formula; space group; system; theory; remark; average volume per atom [Å^3/atom]; experiment
orthorhombic intermetallic ZrGaAl₂; Fmmm, No. 69; -; DFT (r2SCAN); -; 17.5; -
orthorhombic VCrB₂ (vanadium chromium boride); Amm2, No. 38; 10 GPa; optB86b-vdW; -; 8.4; -
CaSe3; Cmcm; -; HSE12s; -; 27.4; -
orthorhombic intermetallic BaPtAu₄; Cmmm, No. 65; 4 GPa; DFT (PBEsol); -; 20.2; -
trigonal SrPbCu₂P₂ (strontium lead copper phosphide); P3̄m1, No. 164; -; DFT (PBEsol); -; 19.7; -
Zr5Zn; P-62m; -; DFT (r2SCAN); -; 21.8; -
Cs2ZrCl6; P-3m1; +1% uniaxial strain along [1-100]; r2SCAN+D3(BJ)+SOC; -; 30.5; unstrained Cs2ZrCl6 (Fm-3m): volume 31.31 Å³/atom (diffraction)
Hf2V3Pt; R-3m; +1.5% uniaxial strain along [0001]; OFR2; -; 16.1; -
orthorhombic CHf₃O₂; Immm, No. 71; (001) plane strained biaxially by -2%; HISS+SOC; -; 11.8; -
trigonal ordered In₀.₂₅Ga₀.₇₅Te₀.₅S₀.₅; P3m1, No. 156; 1.5 GPa; r2SCAN+D3(BJ); -; 25.7; -
cubic Ra₂LaMoO₆ (radium lanthanum molybdenum oxide); Fm3̄m, No. 225; (001) plane strained biaxially by -0.5%; DFT (r2SCAN); -; 16.3; -
rhombohedral AlAs₂B; R3m, No. 160; (0001) plane strained biaxially by +2%; vdW-DF-cx; -; 19.0; -
La2GaSi3; Pmm2; -; HISS+SOC; -; 21.8; -
tetragonal BeHgZn₂Te₄ (beryllium mercury zinc telluride); I4̄, No. 82; -; DFT (PBEsol); -; 27.7; -
cubic intermetallic MoFe₂Al; Fm3̄m, No. 225; -; MS2; not the ground state; 12.2; -
rhombohedral BaRhCl₆ (barium rhodium chloride); R3̄m, No. 166; -; DFT (PBEsol); -; 24.1; -
rhombohedral β-CCuNS; -; -; DFT (r2SCAN); -; 16.9; CCuNS (Pbca): volume 16.53 Å³/atom (diffraction)
hexagonal anhydrous magnesium chloride (MgCl₂); P6₃mc, No. 186; -; r2SCAN+D4; -; 22.2; MgCl2 (P-3m1): volume 22.68 Å³/atom (diffraction)
baddeleyite-type NNbO; P2₁/c, No. 14; (010) plane strained biaxially by +1.5%; OFR2; -; 10.8; unstrained NNbO (P21/c): volume 10.65 Å³/atom (diffraction)
orthorhombic intermetallic Zr₃Sn; Pmmn, No. 59; -; DFT (PBEsol); -; 21.7; Zr3Sn (Pm-3n): volume 22.31 Å³/atom (diffraction)
tetragonal Ba₂PtH₄ (barium platinum hydride); I4/mmm, No. 139; -; mBEEF; -; 18.2; -
orthorhombic lanthanum monogermanide (LaGe); Pnma, No. 62; -; DFT (r2SCAN); -; 27.0; LaGe (Cmcm): volume 26.46 Å³/atom (diffraction)
trigonal As₂S₆Sn₃; P3̄, No. 147; -; PET-OMat-S (machine-learned potential); -; 26.1; -
β-tellurium(VI) oxide; -; uniaxially strained by +3% along [0001]; DFT (PBEsol); -; 11.7; unstrained TeO3 (R-3c): volume 11.35 Å³/atom (diffraction)
trigonal intermetallic In₇Sn₂; P3̄1m, No. 162; (112̄0) plane strained biaxially by -0.8%; r2SCAN+SOC; -; 26.3; -
hexagonal CaMgGe (calcium magnesium germanide); P6₃/mmc, No. 194; -; GAM; doubtful: it relaxed to a cell whose proportions differ from the given one's by over 8%; 23.8; -
cubic Gd₃AlC (gadolinium aluminum carbide); Pm3̄m, No. 221; (001) plane strained biaxially by -1.2%; DFT (PBEsol); -; 22.7; -
Ti3Cu4; I4/mmm; -2% biaxial strain in the (001) plane; DFT (PBEsol); -; 13.2; unstrained Ti3Cu4 (I4/mmm): volume 13.86 Å³/atom (diffraction)
rhombohedral thallium(I) hexafluoroarsenate (TlAsF₆); R3̄, No. 148; -; r2SCAN+SOC; -; 15.1; -
monoclinic KAuP₂ (potassium gold phosphide); Cm, No. 8; -; PBEsol+D3(BJ); -; 24.1; -
orthorhombic intermetallic Mo₂IrNi; Pmm2, No. 25; -; hybrid DFT (HSE06); -; 13.7; -
trigonal AsGa₂InSb₂; P3m1, No. 156; (101̄0) plane strained biaxially by -4.5%; DFT (r2SCAN); -; 27.3; -